DFT results

r2SCAN+D3(BJ)-ATM predicts that HfZrVN$_3$ (P3m1) (+6.75% [11-20]/[0001] shear strain) (remark: doubtful) has a theoretical electronic band gap of 0.00 eV.
HSE06@PBE gives Zn$_6$S$_5$Se (P3m1) a theoretical electronic band gap of 2.72 eV.
WC gives LuNbO$_4$ (P-4m2) (under 16 GPa) a theoretical electronic band gap of 1.26 eV.
HSE06@PBE predicts that HfSi$_3$O$_8$ (P2) ((001) biaxial strain, ε = -0.75%) has a theoretical electronic band gap of 6.68 eV.
In the lab, unstrained Li3N (hexagonal alpha-Li3N, P6/mmm) shows a band gap of 2.18 eV (single crystal, optical measurement). AM05 predicts that Li$_3$N (P6/mmm) (+1% biaxial strain in (0001), no Poisson relaxation) has a theoretical electronic band gap of 0.95 eV.
vdW-DF-cx gives AgInCuSn (Pm) ((001) biaxial strain, ε = +2.4%) a theoretical electronic band gap of 0.00 eV.
PBEsol predicts that Co$_3$Cu$_4$ (R-3m) ((0001) biaxial strain, ε = +3%) has a theoretical electronic band gap of 0.00 eV.
GLLB-SC gives ordered Ge$_{0.75}$Si$_{0.25}$O$_2$ (P2) ((001) biaxial strain, ε = -1%) a theoretical electronic band gap of 4.96 eV.
In experiments on AlCu (C2/m), the band gap is 0 eV (metallic, no gap). revTPSS predicts that AlCu (P-1) has a theoretical electronic band gap of 0.00 eV.
PBE gives ordered Cd$_{0.5}$Zn$_{0.5}$MnTe$_2$ (R3m) (under uniaxial strain of -0.8% in the [11-20] direction) a theoretical electronic band gap of 0.22 eV.
In the lab, unstrained Si3N4 (amorphous) shows a band gap of 5.0 eV (approximate value). PBE0@PBE gives beta-Si$_3$N$_4$ (under uniaxial strain of -1% in the [1-100] direction) a theoretical electronic band gap of 6.37 eV.
r2SCAN+D4 predicts that AuGaSeTe (R3m) has a theoretical electronic band gap of 0.00 eV.